LaHfO2N (Pnma): calculated and measured properties

### Static dielectric constant
| source | value | notes |
|---|---|---|
| measured | 30 | - |
| r2SCAN meta-GGA | 56.4 | calculated |

### Band gap
| source | value | notes |
|---|---|---|
| measured | 3.35 eV | - |
| DD-r2SCANH with spin-orbit coupling | 3.48 eV | calculated |
| r2SCAN meta-GGA | 2.33 eV | calculated |